| Formula | Symmetry | System | Functional | Remark | Calculated band gap [eV] | observed |
|---|---|---|---|---|---|---|
| rutile HfO2 | P42/mnm, No. 136 | - | B1WC | - | 5.38 | HfO2 (amorphous): band gap = 5.7 eV (electron energy loss spectroscopy) |
| HfGaZn | Imma, No. 74 | in the HfGaAl lattice | HISS | - | 0.00 | - |
| BaGeF6 | R-3 | - | LDA (VWN) | - | 6.07 | - |
| Ti2Cu2Si2AsP | P4mm, No. 99 | - | HISS+SOC | - | 0.00 | - |
| Pd2Cl5F3 | Cm | -1.2% biaxial strain in the (001) plane | GLLB-SC | - | 0.86 | - |
| C2F6S | P21/m, No. 11 | at a pressure of 1 GPa | HSE06+D3(BJ) | - | 6.84 | - |
| In2AsPSe6Te2 | P1, No. 1 | - | r2SCAN50 | - | 3.31 | - |
| CCl2F2 | Fdd2, No. 43 | at a pressure of 6 GPa | DD-r2SCANH | - | 9.44 | - |
| AgCuAl4 | R-3m, No. 166 | in the RuCuAl4 lattice | r2SCAN+rVV10 | - | 0.00 | - |
| KHfF5 | Immm, No. 71 | - | LDA | - | 6.73 | - |
| Mn3Ni2 | Immm, No. 71 | - | AM05 | - | 0.00 | - |
| NbPd2Al | P4/mmm | at 2 GPa | HSE06 | - | 0.00 | - |
| Cs2CdGeS4 | I-4, No. 82 | - | DD-RSH-CAM | - | 4.07 | - |
| La2CuNiSb2 | P-6m2 | - | HSE06 | - | 0.00 | - |
| BaAuIn3 | I4mm, No. 107 | +1% (110) biaxial strain | PBEsol+D3(BJ) | - | 0.00 | - |
| Cd4S3Te | Cm | -1% uniaxial strain along [100] | r2SCAN+rVV10 | - | 0.86 | - |
| Y2InN | C2/m | - | PBEsol+SOC | - | 0.00 | - |
| cubic ZnO2 | - | biaxially strained by +1% in the (110) plane, cell otherwise fixed | GW (G₀W₀@HSE06) | doubtful: the k-points may have missed a band edge, or a crossing of bands | 5.54 | ZnO2 (Pa-3): band gap = 4.5 eV (nanostructure, optical measurement) |
| CuGaS2 | Cc, No. 9 | - | mTASK | - | 1.93 | CuGaS2 (phase not stated): band gap = 2.4 eV (approximate) |
| ZrTiSe3S3 | Pm, No. 6 | - | DD-r2SCANH | - | 1.30 | - |
| ZnHfO3 | R3c, No. 161 | -0.75% [1-100] uniaxial strain | HSE06 | - | 5.39 | - |
| SrMgO2 | I41/amd, No. 141 | - | HSE06 | - | 4.89 | - |
| TiNb2Al9 | Fmmm, No. 69 | at a pressure of 7.5 GPa | PBEsol | - | 0.00 | - |
| SrMg2PtCd | I4mm, No. 107 | in the SrMg2PtIn lattice | vdW-DF3-opt2 | - | 0.00 | - |